Simulation summary

ditantalum nitride (space group P6₃/mmc, No. 194) was studied in HSEsol, where its volume per atom equals 13.1 Å³/atom.
TiTa2N (space group P4/nmm) was studied in r2SCAN meta-GGA, where its volume per atom equals 14.1 Å³/atom.
Within r2SCAN meta-GGA, Cu₂CdGeSe₂Te₂ (space group Fmm2, No. 42) is found to have a volume per atom of 25.8 Å³/atom.
ZrRuPdSi₂ (zirconium ruthenium palladium silicide) (space group I4̄m2, No. 119) was studied in r2SCAN meta-GGA, where its volume per atom equals 15.5 Å³/atom.
nitrogen (space group Immm, No. 71) (at a pressure of 3 GPa) was studied in r2SCAN+D4, where its volume per atom equals 14.9 Å³/atom.
Within DFT (PBEsol), thallium hexafluoroarsenate (space group R3̄, No. 148) is found to have a volume per atom of 15.7 Å³/atom.
CdPbP₂ (cadmium lead phosphide) (space group I4̄2d, No. 122) was studied in PET-OMat-S (machine-learned potential), where its volume per atom equals 27.9 Å³/atom.
Ga₅N₃As₂ (space group R3m, No. 160) (at a pressure of 5 GPa) was studied in DFT (PBEsol), where its volume per atom equals 14.7 Å³/atom.
Na3LiH4Te4 (space group P1) was studied in r2SCAN meta-GGA (remark: doubtful), where its volume per atom equals 28.9 Å³/atom.
Within HSE06 hybrid DFT, NaBiSe2 (space group R-3m) is found to have a volume per atom of 26.9 Å³/atom.
Within DFT (PBEsol), Ca₂Ti₂SnSiO₁₀ (space group C2, No. 5) (+2.25% equibiaxial strain in (010)) is found to have a volume per atom of 12.7 Å³/atom.
intermetallic RhIrCu₆ (space group P4/mmm, No. 123) was studied in r2SCAN meta-GGA, where its volume per atom equals 12.2 Å³/atom.
Within r2SCAN meta-GGA, TaNb2Ru2N5 (space group P3m1) is found to have a volume per atom of 10.6 Å³/atom.
Within GFN1-xTB (tight binding), GaB₃N₃P (space group R3m, No. 160) is found to have a volume per atom of 8.9 Å³/atom.
Ba2Ca2Au4As3P (space group Cm) (at 2 GPa) was studied in r2SCAN meta-GGA, where its volume per atom equals 23.6 Å³/atom.
sodium lanthanum sulfide (space group R3̄m, No. 166) was studied in r2SCAN meta-GGA, where its volume per atom equals 25.6 Å³/atom.
SnGe7 (space group I-42m) was studied in HISS, where its volume per atom equals 19.4 Å³/atom.
Cd2TeSe (space group P-4m2) was studied in DFT (PBEsol), where its volume per atom equals 31.1 Å³/atom.
Within HSE06 hybrid DFT, SnSiGe₂ (space group Pmn2₁, No. 31) is found to have a volume per atom of 24.8 Å³/atom.
silica (space group Ama2, No. 40) was studied in DFT (PBEsol), where its volume per atom equals 15.5 Å³/atom. Experimentally, SiO2 (P3121) has a volume of 12.56 Å³/atom (diffraction).
SrCa₂SSe₂ (space group Immm, No. 71) was studied in vdW-DF-cx, where its volume per atom equals 26.2 Å³/atom.
Within DFT (PBEsol), Sn₂Cd₂SeTe₃ (space group Pm, No. 6) is found to have a volume per atom of 32.4 Å³/atom.
Be₂SnSiAs₄ (space group I4̄, No. 82) was studied in r2SCAN meta-GGA, where its volume per atom equals 20.6 Å³/atom.
TiCuZnGe (titanium copper zinc germanide) (space group Pmmm, No. 47) was studied in r2SCAN meta-GGA, where its volume per atom equals 14.1 Å³/atom.
RbKLi₂Se₂ (rubidium potassium lithium selenide) (space group P4mm, No. 99) was studied in r2SCAN meta-GGA, where its volume per atom equals 25.6 Å³/atom.
Ti₄CN₃ (space group P3̄m1, No. 164) was studied in DFT (PBEsol), where its volume per atom equals 9.5 Å³/atom.
Within optB86b-vdW, Zr2Sn3S4Se6 (space group P3m1) is found to have a volume per atom of 24.6 Å³/atom.
Within r2SCAN-L, WNi2 (space group Immm) is found to have a volume per atom of 12.3 Å³/atom.
MgZn₂Se₃ (magnesium zinc selenide) (space group I4̄m2, No. 119) (-3% equibiaxial strain in (001)) was studied in PET-OMat-S (machine-learned potential), where its volume per atom equals 24.0 Å³/atom.
Within r2SCAN meta-GGA, TiNbSb (space group I4/mmm) is found to have a volume per atom of 19.5 Å³/atom.
Within PET-OMat-S (machine-learned potential), magnesium boron nitride (space group P4/mmm, No. 123) is found to have a volume per atom of 10.9 Å³/atom. Measurements on Mg3BN3 (P63/mmc) find a volume of 12.46 Å³/atom (diffraction).
CsAlH4 (space group F-43m) was studied in SCAN+rVV10, where its volume per atom equals 20.2 Å³/atom.